Computed values

* BaSrPb (P4/nmm), on the lattice of BaCaPb: HSE06 calculated bandgap 0.3 eV
* CrVZrN3 (P3m1), +1.5% biaxial strain in the (0001) plane: r2SCAN (remark: doubtful) mean atomic volume 10 Å³ per atom
* C$_{28}$H$_{14}$Cl$_{2}$N$_{4}$ (P-1), +2.25% biaxial strain in the (001) plane: vdW-DF2 (remark: without LO-TO splitting) maximum zone-center phonon frequency (no LO-TO splitting) 3146 1/cm
* Zn6STe5 (P3m1), +3% biaxial strain in the (10-10) plane, other dimensions held: r2SCAN strain energy 17.30 meV/atom, average in-plane stress (tensile positive) 3.270 GPa
* C$_{14}$H$_{18}$Br$_{2}$N$_{2}$Pd (P-1), at 6 GPa: optB88-vdW calculated bandgap 2.3 eV
* NaAgTa$_{2}$N$_{4}$ (P1): r2SCAN electron effective mass 0.59 m₀
* MnB$_{4}$ (Pnnm), +0.75% uniaxial strain along [100]: r2SCAN mean atomic volume 7 Å³ per atom [experiment: unstrained MnB4 (C2/m): volume = 7.33 Å³/atom (diffraction)]
* IrGe (Pnma): PET-MAD-S 1.6 (machine-learned potential) mean atomic volume 16 Å³ per atom [experiment: volume = 15.37 Å³/atom (diffraction)]
* InB$_{5}$P$_{3}$As$_{3}$ (Cm): r2SCAN mean density of states in a window of roughly ±0.4 eV centred on E$_{F}$ 0.110 states/eV per atom
* RuWO$_{5}$ (Amm2), +0.75% biaxial strain in the (100) plane: PET-OMat-S (machine-learned potential) mean atomic volume 14 Å³ per atom
* Os$_{2}$BC$_{3}$ (Fmm2): SCAN+rVV10 (remark: doubtful: it includes the strain energy of another functional's geometry) formation enthalpy 0.5 eV/atom
* Hf3Ni4 (I4/mmm): r2SCAN+rVV10 calculated bandgap 0.0 eV
* Co4Cu5Ni (P2/m), on the lattice of Co4Pt5Ni: PBEsol average nearest-neighbor distance ⟨d$_{NN}$⟩ 2.504 Å, mean distance d$_{avg}$ of the 12 nearest atoms from the Cu site 2.637 Å
* Ge$_{2}$SeTe, isolated sheet, -1.5% biaxial strain in its plane: HSE06 EA 3.3 eV
* Lu$_{6}$P$_{2}$SbAs$_{3}$ (Cm): PET-OMat-S (machine-learned potential) formation enthalpy -1.4 eV/atom
* Te$_{2}$O$_{2}$SeS (Pm), -1% biaxial strain in the (001) plane: r2SCAN+D3(BJ) electron effective mass 0.41 m₀